| Crystal | Symmetry | Case | Functional | Remark | Result | experiment |
|---|---|---|---|---|---|---|
| zinc-blende cadmium sulfide | - | under 4 GPa | PBEsol | - | computed Eg^dir 1.081 eV | CdS (zincblende, F-43m) at ambient pressure: band gap 2.53 eV |
| pyrite-type palladium diselenide | - | +1.5% isotropic strain within the (010) plane | r2SCAN+rVV10 | - | density ρ 7.258 g/cm3; mean nearest-neighbour distance 2.453 Å; shortest Se nearest-neighbour distance 2.399 Å; maximum first-shell bond length around selenium 2.643 Å; out-of-plane strain normal to (010) -2.021 % | unstrained PdSe2 (distorted pyrite-type orthorhombic, Pbca): density 6.77 g/cm³ |
| wurtzite indium phosphide | P6₃mc, no. 186 | - | PBE0@PBE | - | computed Eg^dir 2.036 eV | InP (P63mc): band gap 1.42 eV (nanostructure, 300 K, photoluminescence) |
| hcp Ni | P63/mmc | - | PBEsol | - | electronic density of states near the Fermi level (within about 0.2 eV) 1.996 states/eV per atom; spin polarization near the Fermi level -82.61 %; Voigt–Reuss–Hill shear modulus 88.83 GPa; Hill Young's modulus EH 235.7 GPa; largest atomic spin magnetic moment 0.599 μ_B; ΔE vs. FCC 26.43 meV atom⁻¹ | Ni (Fm-3m): Young's modulus 207 GPa (bulk), ordered moment 0.6 μB (for Ni, reduced to saturation at 0 K); Ni (fcc, Fm-3m): shear modulus 76 GPa |
| AlMo₄CP₂ | P3̄m1, no. 164 | - | PBE | - | heat of formation -0.26 eV/atom | - |
| PbCsBrCl₂ perovskite | P4/mmm, no. 123 | -1% isotropic strain within the (100) plane | LDA | - | computed Eg^dir 1.124 eV | unstrained PbCsBrCl2 (alloy, Pnma): band gap 2.88 eV |
| ZrHfSrBaO₆ | R3̄m, no. 166 | +1% uniaxial deformation along [11̄00] | PBEsol | - | electron effective mass m* 0.48 m0 | - |
| TiO2 | P42/nmc | on the lattice of HfO2 | GLLB-SC | - | electron effective mass m* 1.00 m0 | unstrained TiO2 (anatase, I41/amd): electron mass 1 m_e (smallest effective mass, slightly oxygen-deficient) |
| RuH3 | R-3c | at 4 GPa | PBE | - | relative change in volume ΔV/V0 -4.615 % | - |
| Li2Pt7Pd7 | C2 | - | PBEsol | - | electronic density of states near the Fermi level (within about 0.4 eV) 1.028 states/eV per atom | - |
| PdPt₃Mo₂ | Pmm2, no. 25 | +2% (001) biaxial strain, out-of-plane dimension fixed | PBEsol | - | electronic density of states near the Fermi level (within about 0.2 eV) 0.648 states/eV per atom; strain energy 23.63 meV atom⁻¹; average in-plane stress (tensile positive) 12.52 GPa | - |
| SiGe | I4̄m2, no. 119 | +2% uniaxial deformation along [110] | GFN1-xTB (tight binding) | - | strain energy 2.362 meV atom⁻¹; axial stress under uniaxial loading (tensile positive) 1.677 GPa | - |
| monoclinic hafnium oxide | P2₁/c, no. 14 | +3% uniaxial deformation along [100] | SevenNet-l3i5 (machine-learned potential) | - | strain energy 7.526 meV atom⁻¹; axial stress under uniaxial loading (tensile positive) 7.088 GPa | - |
| Rh₅Ti₃ | Pbam, no. 55 | - | PBE | - | electronic density of states near the Fermi level (within about 0.4 eV) 0.541 states/eV per atom | - |
| lithium indium telluride | R3m, no. 160 | +2% (0001) biaxial strain, out-of-plane dimension fixed | PBE | - | average in-plane stress (tensile positive) 1.176 GPa | - |
| Sn2CSiO8 | C2 | +1% biaxial strain in the (100) plane | PBE | doubtful | hole eff. mass (directional harmonic avg.) 6.221 m0 | - |